Simulation summary

* orthorhombic Ga$_{2}$AlPAs$_{2}$ (space group No. 44), -2% biaxial strain parallel to (010): GFN1-xTB (tight binding) cell volume per atom 22.2 Å³/atom
* monoclinic C$_{6}$H$_{4}$BCl$_{3}$N$_{2}$Se (space group No. 12): HSE06+D3(BJ) cell volume per atom 14.2 Å³/atom; vs measured: volume = 14.43 Å³/atom (296 K, diffraction)
* cubic HfO2 (space group Fm-3m): PBEsol+U cell volume per atom 10.5 Å³/atom; vs measured: volume = 11.15 Å³/atom (diffraction)
* tetragonal Au$_{2}$CuGa (space group No. 123): DFT-HSE06 cell volume per atom 15.6 Å³/atom